[r2SCAN] Be4Rh3 (C2/m): theoretical band gap = 0.00 eV
[r2SCAN+U] Fe5Cs3O10 (P1): theoretical band gap = 0.65 eV
[HSE06] TaTe2Br6 (P-1): theoretical band gap = 1.39 eV
[HSE06] BaPoO3 (R-3c): theoretical band gap = 0.25 eV
[HSE06] SnP2Se2S4 (P1): theoretical band gap = 1.63 eV
[r2SCAN] Zr2Pd2In (P42/mnm): theoretical band gap = 0.00 eV
[HSE06] MgNaSb (F-43m): theoretical band gap = 1.80 eV
[PBE] LuCs2Cl5 (Cmcm): theoretical band gap = 5.07 eV
[HSE06] In3NbTe4 (I-43m): theoretical band gap = 1.50 eV
[HSE06] CuYSe2 (P2_1/c): theoretical band gap = 1.79 eV
[HSE06] PtF4 (Fdd2): theoretical band gap = 3.47 eV
[DD-RSH-CAM with spin-orbit coupling] As8P8Te4 (P-1): theoretical band gap = 1.86 eV
[an optimally tuned hybrid with spin-orbit coupling] Hf2SnO6 (Pbcn): theoretical band gap = 6.44 eV
[r2SCAN+U] inverse spinel Fe2CoO4 (Imma): theoretical band gap = 1.43 eV
[r2SCAN+U] PdNiAgF5 (Pm): theoretical band gap = 1.32 eV
[HSE06] TlLuHgSe3 (P-1): theoretical band gap = 1.93 eV
[HSE06] sulvanite-type Cu3TaS4 (P-43m): theoretical band gap = 2.91 eV [lab value: band gap 2.83 eV (powder, optical spectroscopy)]
[an optimally tuned hybrid with spin-orbit coupling] In2CdSe4 (I-42m): theoretical band gap = 1.88 eV [lab value: In2CdSe4 (P-42m): band gap 1.55 eV (photocurrent spectral response in a photoelectrochemical cell)]
[r2SCAN] AuHgF4 (P-1): theoretical band gap = 1.80 eV
[r2SCAN] Ni4Sn3Sb3As6 (R3), no spin: theoretical band gap = 0.00 eV
[HSE06] Pb2SnF6 (P31m): theoretical band gap = 3.56 eV
[PBE] TlAsS2 (R-3m): theoretical band gap = 0.38 eV [lab value: TlAsS2 (lorandite, P21/c): band gap 1.8 eV]
[r2SCAN+U+rVV10] VI3 (P63/mcm): theoretical band gap = 0.52 eV [lab value: VI3 (phase not stated): band gap 0.7 eV]
[HSE06] TaNaF6 (Fm-3m): theoretical band gap = 8.68 eV